First-principles data

HSEsol run on Sb4Se3S3, sheet (remark: doubtful) finished: EA = 4.66 eV
r2SCAN run on Ti2SiGe (space group C2/m), (010)-oriented surface, thickness t = 9.1 Å finished: E_surf = 1.63 J m-2
r²SCAN+rVV10 run on zinc-blende MnN (space group F-43m) finished: electronic density of states near the Fermi level (within about 0.4 eV) = 0.723 states/eV per atom
PET-MAD-S 1.6 (machine-learned potential) run on AlInPSb (space group Pmm2) finished: average volume per atom = 27.2 Å³ per atom
HSE06 run on CdHgTe2 (space group R3m), Te_Cd× center, 28 atoms/cell finished: net spin magnetic moment per cell = 0.003 Bohr magnetons, maximum site-projected spin moment = 0.002 Bohr magnetons
PBE run on B6As2PSb3 (space group P31m) finished: average electron effective mass = 0.33 m0
PBE run on SrMg2FeH8 (space group P-3m1), Li_i× center, 36 atoms/cell (remark: doubtful) finished: net spin magnetic moment per cell = 0.333 Bohr magnetons, maximum site-projected spin moment = 0.073 Bohr magnetons
MACE-MPA-0 (machine-learned potential) run on LaSiGeNbO8 (space group I-4m2) finished: ΔHf = -2.64 eV atom⁻¹
LDA run on defect chalcopyrite CdAl2Te4 (space group I-4), Pb substituting for Al (site 2 of 2), 1 in 10 (remark: doubtful: it includes the strain energy of another functional's geometry) finished: ΔE_sub = 1.51 eV
PBE run on InGaSe2 (space group P2/m) finished: electronic density of states near the Fermi level (within about 0.4 eV) = 0.378 states/eV per atom
r2SCAN run on L12 AgAu3 (space group Pm-3m) finished: electronic density of states near the Fermi level (within about 0.4 eV) = 0.264 states/eV per atom, Voigt–Reuss–Hill shear modulus = 24.00 GPa, isotropic Young's modulus in the Voigt–Reuss–Hill (VRH) scheme = 68.15 GPa, frequency of the highest optical mode at Γ in the computed cell = 149.1 cm-1, enthalpy of mixing ΔH_mix with respect to pure Fm-3m silver and Fm-3m gold = -58.19 meV/atom, Poisson's ratio (Hill) = 0.419
PET-MAD-S 1.6 (machine-learned potential) run on MgCdSe2 (space group P3m1) finished: average volume per atom = 27.5 Å³ per atom
r²SCAN+D4 run on Bi3SbSe3Te3, I_Se center (next to 3 Bi) in a sheet, 1-in-6 replacement (remark: doubtful: it includes the strain energy of another functional's geometry) finished: ΔE_sub = 0.35 eV
PBEsol run on HfZr2TiO8 (space group Cmm2) finished: calculated largest energy gap near the Fermi level = 2.506 eV, calculated highest occupied to lowest unoccupied eigenvalue gap = 2.506 eV
PBE+D3(BJ) run on W2ReMoS7Se (space group Pm) finished: mean nearest-neighbour (NN) distance of molybdenum for a coordination number of 6 = 2.407 Å, mean nearest-neighbour (NN) distance of rhenium for a coordination number of 6 = 2.437 Å
r2SCAN run on chalcopyrite magnesium silicon arsenide (space group I-42d), (110)-oriented surface, thickness t = 8.4 Å finished: calculated direct gap Eg,dir = 1.098 eV; vs expt.: bulk MgSiAs2 (I-42d): band gap = 1.83 eV
r2SCAN run on Ta2Te3S (space group P3m1) finished: calculated band gap Eg = 0.00 eV
PBE run on SnGe3 (space group Pmn21), B_Ge center (next to 4 Ge), 16.7% B-doped finished: electronic density of states near the Fermi level (within about 0.4 eV) = 0.226 states/eV per atom
rVV10 run on Ge4NF4Cl (space group Cm) finished: mean interlayer spacing ⟨d⟩ = 5.077 Å
SCAN run on zirconium silicon selenide (space group P4/nmm), (100)-oriented surface, thickness t = 9.0 Å finished: work function φ = 4.60 eV
HSE06 run on Pb3Hf3N8 (space group Imm2), C_N center (site 4 of 4), 1-in-16 replacement (remark: doubtful) finished: net spin magnetic moment per cell = 0.500 Bohr magnetons, maximum site-projected spin moment = 0.083 Bohr magnetons
PBEsol run on HfZrN2 (space group P4/nmm), Sn_Hf center (site 1 of 2), 12.5% Sn-doped finished: a = 3.207 Å, c-axis length = 18.24 Å, average distance from the dopant site to its 6 nearest neighbors = 2.289 Å, relative change in volume per atom = 1.360 %
r2SCAN run on VMoGe4 (space group P21/m), (010) surface, 5.2 Å film finished: work function φ = 4.61 eV
r2SCAN run on Ca2Pb3Sn3 (space group P-4m2) finished: electronic density of states near the Fermi level (within about 0.4 eV) = 0.426 states/eV per atom
optB88-vdW run on Zr3TiTe8 (space group P2/m) finished: average volume per atom = 30.0 Å³ per atom
PBEsol run on tin carbide (space group P63mc), Vac_Sn× center (site 1 of 2), 32 atoms/cell (remark: doubtful) finished: calculated largest energy gap near the Fermi level = 0.312 eV
HSE06@PBE run on 2H-tungsten diselenide finished: calculated largest energy gap near the Fermi level = 1.308 eV, calculated highest occupied to lowest unoccupied eigenvalue gap = 1.308 eV; vs expt.: band gap = 1.2 eV (indirect)
PBEsol+D3(BJ) run on Ca2Au2Pb (space group P4/mbm), (100)-oriented surface, thickness t = 11.9 Å (remark: doubtful: it includes the strain energy of another functional's geometry) finished: E_surf = 1.37 J m-2
MACE-MPA-0 (machine-learned potential) run on Sn2BiSb3Te8 (space group Pm) finished: elastic Debye temperature θD = 122.3 K
MACE-MPA-0+D3(BJ) (machine-learned potential) run on gallium antimonide-I finished: frequency of the highest optical mode at Γ in the computed cell = 209.6 cm-1
PBEsol run on SiGe (space group Cm), (010)-oriented surface, H-passivated thin film, t = 5.9 Å finished: nucleus-to-nucleus film thickness excluding hydrogen atoms = 3.920 Å, smallest separation between two non-hydrogen atoms = 2.343 Å
WC run on MnCo2 (space group P-3m1), (0001)-oriented surface, thickness t = 11.8 Å (remark: doubtful: it includes the strain energy of another functional's geometry) finished: E_surf = 2.55 J m-2